{"formula": "NiPt₃", "sg": "P4/mmm", "xc": "vdW-DF-cx", "density of states within about 0.2 eV of the Fermi level [states/eV per atom]": 1.625, "mean Fermi velocity [10⁵ m/s]": 3.133, "spin polarisation near the Fermi level [%]": -18.53, "largest spin moment on one atom [μB]": 0.641}
{"formula": "AlAs₄B₄N", "sg": "R3m", "case": "under 5 GPa", "xc": "GFN1-xTB (tight binding)", "volume [Å³/atom]": 12.8}
{"formula": "Li₂MgS₄Sn", "sg": "P4̄2m", "xc": "PBEsol", "remark": "doubtful", "hole mass (harmonic mean over directions) [m_e]": 0.700}
{"formula": "Au₅Cr", "sg": "Cmmm", "case": "uniaxial strain ∥ [010]: -3.6%, transverse dimensions constant", "xc": "r2SCAN", "net magnetic moment [μB/atom]": 0.73}
{"formula": "Ca₄O₁₀Zr₃", "sg": "I4/mmm", "case": "under 4 GPa", "xc": "PBEsol", "volume [Å³/atom]": 13.6}
{"formula": "NaMnAsO4", "sg": "I-4", "case": "spins up-up-down", "xc": "DD-RSH-CAM", "calculated band gap [eV]": 6.10}
{"formula": "Al₂LaPt", "sg": "Cmcm", "xc": "SevenNet-0 (machine-learned potential)", "remark": "without LO-TO splitting", "highest zone-center phonon frequency [cm-1]": 300}
{"formula": "Au₃CeLi₂", "sg": "P4/mmm", "xc": "SevenNet-l3i5 (machine-learned potential)", "lowest optical phonon at the zone centre (negative if imaginary) [cm⁻¹]": 45.42}
{"formula": "InSbTe₃", "sg": "Cm", "xc": "rev-vdW-DF2", "volume [Å³/atom]": 32.3}
{"formula": "cesium tetrabromomanganate(II) (Cs₂MnBr₄)", "sg": "I4/mmm", "xc": "PBEsol", "remark": "not the ground state", "volume [Å³/atom]": 35.5, "measured": "Cs2MnBr4 (Pnma): volume = 38.27 Å³/atom (diffraction)"}
{"formula": "CGeSi₆Sn₄", "sg": "P1", "case": "(010) biaxial strain, ε∥ = -1.5%, ε⊥ = 0", "xc": "r2SCAN", "mean distance to the nearest neighbour [Å]": 2.258, "shortest distance from Sn to its first shell of neighbours [Å]": 2.504, "longest distance from Sn to its first shell of neighbours [Å]": 2.629}
{"formula": "Heusler FeCo2Ge", "sg": "Fm-3m", "case": "+2% biaxial strain in the (001) plane, other dimensions held", "xc": "PBEsol", "mean Fermi velocity [10⁵ m/s]": 2.079, "spin polarisation near the Fermi level [%]": -66.53, "largest spin moment on one atom [μB]": 2.815, "energy relative to the unstrained cell [meV/atom]": 11.40, "mean in-plane stress, positive in tension [GPa]": 8.085}